Simulation summary

potassium hexafluoroniobate (KNbF6) (P4_2/mcm)
functional: PBE
volume: 18.1 Å³/atom
experimental value: KNbF6 (P-4c2): volume = 16.85 Å³/atom (diffraction)

Ru2FeGa (Fm-3m)
functional: r2SCAN
volume: 13.2 Å³/atom

Gd2NbPt5Se (P4/nmm)
functional: r2SCAN
volume: 19.1 Å³/atom

BaTcCl6 (I-4)
functional: r²SCAN+rVV10
volume: 27.5 Å³/atom

CoSi(BO3)2 (R-3)
functional: r²SCAN+U
volume: 8.2 Å³/atom

K2Ba3Se3S3 (Pmm2)
functional: r²SCAN+rVV10
volume: 32.6 Å³/atom

Rb4Mn3F11 (P4/mmm)
functional: r²SCAN+U
volume: 16.6 Å³/atom

platinum diiodide (PtI2) (C2/m)
functional: r²SCAN+rVV10
volume: 33.6 Å³/atom

Fe2NiGa (P4_2/mmc)
functional: PBE
volume: 12.1 Å³/atom
experimental value: Fe2NiGa (Fm-3m): volume = 12.07 Å³/atom (diffraction)

sodium nickelate (NaNiO2) (C2/c)
functional: HSE06
volume: 9.7 Å³/atom
experimental value: NaNiO2 (C2/m): volume = 9.98 Å³/atom (diffraction)

holmium nickelate perovskite (Pnma)
functional: PBE
volume: 10.7 Å³/atom
experimental value: volume = 10.60 Å³/atom (diffraction)

Cs2CrI4 (P2_1/m)
functional: r²SCAN+rVV10
volume: 46.1 Å³/atom